Computed values

ordered Ta2.5Nb0.5Sb [P-4m2, tetragonal] ((001) biaxial strain, ε = +1%) was studied in PET-OMAD-S (machine-learned potential), where its energy relative to the unstrained cell equals 4.002 meV/atom and its mean in-plane stress, positive in tension equals 3.561 GPa.
O6 Sn1 Sr2 Ti1 [Pmm2, orthorhombic] was studied in revPBE, where its theoretical smallest direct gap equals 3.031 eV.
Within rigid-ion Morse (force field), Al2 O6 Sr1 Zr1 [P4/mmm, tetragonal] is found to have a volume of 10.2 Å³/atom.
Ca1 O6 Sn2 Sr1 [Pmm2, orthorhombic] was studied in PBE, where its shear modulus (Hill average) equals 64.49 GPa, its Young's modulus (Hill average) equals 165.1 GPa, its Poisson's ratio (Hill average) equals 0.280, its longitudinal speed of sound in a polycrystal equals 6.169 km/s and its transverse speed of sound in a polycrystal equals 3.410 km/s.
HfZrSi2 [P21/m] (-0.5% biaxial strain in the (001) plane) was studied in WC, where its density of states within about 0.2 eV of the Fermi level equals 0.237 states/eV per atom, its energy relative to the unstrained cell equals 0.784 meV/atom and its mean in-plane stress, positive in tension equals -1.459 GPa.
Cu2 Ni1 Zn1 [P4/mmm, tetragonal] ((001) biaxial strain, ε = +2%) was studied in PBEsol, where its theoretical band gap equals 0.00 eV.
Hf2 N5 Nb1 Ti2 [I4mm, tetragonal] was studied in PBEsol, where its density equals 9.770 g/cm³, its mean distance to the nearest neighbour equals 2.150 Å, its lattice constant a equals 3.090 Å, its lattice constant c equals 21.92 Å and its mean distance from the Nb site to its 6 nearest neighbours equals 2.195 Å.
α-AlF3 [R-3c] (+1% biaxial strain in the (0001) plane) was studied in HSE06@PBE, where its theoretical smallest direct gap equals 10.09 eV. When unstrained AlF3 (R-3c) is measured, the band gap is 11.0 eV (approximate value).
C1 N1 Nb1 Ti1 [P4/mmm, tetragonal] (cell parameters taken from HfNbCN) was studied in r2SCAN, where its mean distance to the nearest neighbour equals 2.240 Å and its mean distance from the Ti site to its 6 nearest neighbours equals 2.252 Å.
Within PBEsol, O2 V1 [I41/amd, tetragonal] is found to have a density of states within about 0.2 eV of the Fermi level of 0.631 states/eV per atom, a spin polarisation near the Fermi level of 95.52 % and a largest spin moment on one atom of 1.034 μB.
N3 Ta2 Ti1 [P-6, hexagonal] was studied in PBEsol, where its volume equals 10.9 Å³/atom.
ilmenite-type ZnGeO3 was studied in rigid-ion Morse (force field), where its shear modulus (Hill average) equals 88.62 GPa, its Young's modulus (Hill average) equals 230.4 GPa, its elastic constant C11 equals 388.6 GPa, its elastic constant C12 equals 150.5 GPa, its elastic constant C13 equals 88.90 GPa and its elastic constant C33 equals 317.7 GPa.
Within PBEsol, Mg1 O1 [Fm-3m, cubic] is found to have a shear modulus (Hill average) of 127.6 GPa, a Young's modulus (Hill average) of 302.8 GPa, a Poisson's ratio (Hill average) of 0.187, a longitudinal speed of sound in a polycrystal of 9.608 km/s, a transverse speed of sound in a polycrystal of 5.962 km/s and an elastic Debye temperature of 929.7 K. In the lab, it shows a shear modulus of 131 GPa, a Young's modulus of 310 GPa (ceramic, typical value), a Poisson's ratio of 0.183 (300 K, isotropic average from single-crystal constants), a longitudinal speed of sound of 9.68 km/s (periclase), a transverse speed of sound of 6.05 km/s (rock salt, polycrystal) and a Debye temperature of 945 K (300 K, from elastic constants).
ζ-Mn2N (under uniaxial strain of +1.2% in the [001] direction) was studied in PBE, where its longest distance from Mn to its first shell of neighbours equals 1.958 Å and its mean transverse strain equals -0.318 %.
Within PBE, C8 Mn6 Nb7 [P6/m, hexagonal] is found to have a largest spin moment on one atom of 1.230 μB.
Within PBE, As1 Nb1 P1 Ta1 [Imm2, orthorhombic] (at 2.5 GPa) (remark: doubtful) is found to have a mean Fermi velocity of 3.254 10⁵ m/s.